Within hybrid DFT (HSE06), MgNbCu<sub>4</sub> (F-43m) is found to have a lowest optical phonon at the zone centre (negative if imaginary) of 87.01 cm⁻¹.
ordered MgS<sub>0.5</sub>Te<sub>0.5</sub> (P3m1) (uniaxial [0001] strain of -3%) was studied in DFT-PBEsol, where its lowest optical phonon at the zone centre (negative if imaginary) equals 28.07 cm⁻¹.
NaCd<sub>2</sub>InSe<sub>2</sub>S<sub>2</sub> (Fmm2) was studied in r²SCAN+D3(BJ), where its computed band gap equals 1.69 eV.
Within rVV10, La<sub>2</sub>H<sub>2</sub>ClI<sub>3</sub> (P3m1) (constrained to the Y<sub>2</sub>H<sub>2</sub>ClI<sub>3</sub> lattice) is found to have a computed smallest direct gap of 2.657 eV.
palladium (R-3m) was studied in optPBE-vdW, where its density of states within about 0.2 eV of the Fermi level equals 2.426 states/eV per atom.
Within hybrid DFT (HSE06), Mg<sub>2</sub>HfTiN<sub>4</sub> (P2/m) (uniaxial [001] strain of +1%) is found to have a volume of 10.5 Å³ per atom.
When IrSi (Pnma) is measured, the formation enthalpy is -127.6 kJ/mol, or -0.6612 eV/atom (powder, high-temperature mixing calorimetry). Within DFT-PBEsol, MnP-type iridium monosilicide is found to have a formation energy of -0.73 eV per atom.
Within WC, La2InSi (Amm2) (remark: doubtful: it includes the strain energy of another functional's geometry) is found to have a formation energy of -0.58 eV per atom.
Within DFT (r2SCAN), MgSiP2O8 (C2/m) is found to have a lowest optical phonon at the zone centre (negative if imaginary) of 151.8 cm⁻¹, a mean lattice thermal conductivity at 300 K of 10.61 W/(m K) and a mean lattice thermal conductivity at 300 K with a single isotope of each element of 10.69 W/(m K).
Within hybrid DFT (HSE06), NaSeO<sub>4</sub> (P-1) is found to have a computed smallest direct gap of 5.544 eV, a shear modulus (Hill average) of 14.33 GPa, a Young's modulus (Hill average) of 36.72 GPa, a Poisson's ratio (Hill average) of 0.281, a longitudinal speed of sound in a polycrystal of 3.871 km/s and a transverse speed of sound in a polycrystal of 2.135 km/s.
Within r²SCAN+D3(BJ), K2Li2SeTe (P4mm) (-2.4% uniaxial strain along [110]) is found to have a computed band gap of 3.07 eV.
Within DFT-PBEsol, Mo<sub>2</sub>RhCo (Pmmm) (uniaxial [001] strain of +3.6%) is found to have a density of states within about 0.2 eV of the Fermi level of 0.698 states/eV per atom, a mean Fermi velocity of 4.257 10⁵ m/s, an energy relative to the unstrained cell of 22.62 meV/atom and a uniaxial stress, positive in tension of 13.89 GPa.